First-principles data

MoW3N8 (P-6m2); HSE; polycrystalline shear wave velocity 4.749 km/s; Debye characteristic temperature from elastic data 743.8 K
tetragonal CuZr2As4 (P-4m2, No. 115), +0.75% biaxial strain parallel to (001); r²SCAN; softest optical mode frequency at q = 0 (negative if unstable) 82.76 cm⁻¹
tetragonal ZnAuPd (I4mm, No. 107); HSE; enthalpy of formation -0.44 eV/atom
orthorhombic AlInMgO4 (Imma, No. 74); MACE-MPA-0 (machine-learned potential); VRH shear modulus G 76.07 GPa; VRH Young's modulus 196.5 GPa; Poisson's ratio (Hill) 0.292; longitudinal wave speed c_L in a polycrystal 7.380 km/s; polycrystalline shear wave velocity 4.001 km/s; Debye characteristic temperature from elastic data 589.1 K
orthorhombic ZnMgO2 (Cmmm, No. 65), +1% biaxial strain parallel to (001); PET-MAD-S 1.6 (machine-learned potential); E(ε) − E(0) 1.069 meV/atom; average in-plane stress (tensile positive) 1.391 GPa
LaInAl2N4 (I-4), on the lattice of YInAl2N4; MS1; theoretical E_gap 1.52 eV
tetragonal Bi2OS2 (P4/nmm, No. 129); HSEsol; theoretical minimum direct band gap 1.317 eV [experiment: optical gap = 0.99 eV (from a Tauc plot that assumes a direct transition, at an unstated temperature, by diffuse reflectance, on a powder)]
orthorhombic Ga2InAg3Pd3Pt3 (Cmm2, No. 35); GGA-PBEsol; enthalpy of formation -0.36 eV/atom
monoclinic TaNa3SeS3 (Cm, No. 8); r²SCAN (remark: doubtful); harmonic average of the effective mass of holes over crystal directions 2.168 m0
rhombohedral TiF (R-3m, No. 166), at 1.5 gigapascals; HSE06+D3(BJ); DOS within ~0.2 eV of E_F 0.208 states/eV per atom; average Fermi velocity 1.390 10⁵ m/s
tetragonal NiFe3Mn4 (P4/mmm, No. 123); MEAM (force field); volume per atom 11.9 Å³ per atom
trigonal Al3InSbAs3 (P3m1, No. 156); HSE; softest optical mode frequency at q = 0 (negative if unstable) 41.25 cm⁻¹
trigonal BTe (P-3m1, No. 164); GW (G₀W₀@HSE06); theoretical minimum direct band gap 3.737 eV
rhombohedral Rh3La2Ge (R-3m, No. 166), -4.5% biaxial strain in (0001), no Poisson relaxation; r²SCAN; softest optical mode frequency at q = 0 (negative if unstable) 78.53 cm⁻¹
tetragonal InAgAu2 (I-4m2, No. 119); r²SCAN; enthalpy of formation -0.15 eV/atom
tetragonal CuNiCaSi2 (I-4m2, No. 119); PET-OMat-S (machine-learned potential) (remark: without LO-TO splitting); top zone-centre optical mode 366 cm⁻¹